First-principles data

crystal & symmetry & theory & volume [Å³/atom] & experiment \\
\hline
indium niobate & C2/m & PET-OMAD-S (machine-learned potential) & 14.3 & InNbO4 (P2/c): volume = 11.96 Å³/atom (diffraction) \\
Ta$_5$Nb & Cmmm & DFT (PBEsol) & 17.7 & - \\